| compound | space group | case | experimental value | theory | remark | result |
|---|---|---|---|---|---|---|
| SrSnO₃ | P4/mbm | biaxial ε∥ = -2.25%, (001) plane | - | PBEsol | - | average electron effective mass 0.26 m₀ |
| HfSe2 | - | sheet | - | PBEsol | - | average two-dimensional elastic modulus E2D 69.78 N/m |
| In₂AlN₃ | P3m1 | biaxial ε∥ = +1%, (0001) plane | - | PBEsol+D3 | - | average electron effective mass 0.08 m₀ |
| calcite-type VBO₃ | - | biaxial ε∥ = -1.2%, (0001) plane | unstrained VBO3 (R-3c): volume = 8.64 Å³/atom (diffraction) | PET-OMat-S (machine-learned potential) | - | volume per atom 9.3 Å^3/atom |
| CuPt-ordered InGaP₂ | - | - | - | PET-OMat-S (machine-learned potential) | - | lowest optical phonon frequency at Γ (imaginary shown as negative) 57.21 1/cm |
| CsNaBeF4 | P63 | - | - | SevenNet-0 (machine-learned potential) | - | formation energy from the elements -3.01 eV per atom |
| RbC₈ | P6/mmm | +2% biaxial (0001) strain at constant perpendicular cell length | - | PBEsol | doubtful | E_strained − E_unstrained 20.02 meV atom⁻¹ |
| HfNbO₄ | P2₁ | - | - | LDA | doubtful | density of states within about 0.4 eV of the Fermi energy 0.393 states/eV per atom |
| In₂NSb | P3m1 | in the In₂NAs lattice | - | PBE | doubtful | mean magnitude of the group velocity on the Fermi surface 4.281 10⁵ m/s |
| HfMg | Cmcm | - | - | r2SCAN | without LO-TO splitting | highest phonon wavenumber at q = 0 (without LO–TO splitting) 321 1/cm |
| SrAg₂Si₂ | I4/mmm | biaxial ε∥ = +3%, (001) plane | - | r2SCAN | - | calculated band gap 0.00 eV |
| VBrCl | Cm | at 1.5 GPa | - | PBE0 | - | calculated band gap 4.72 eV |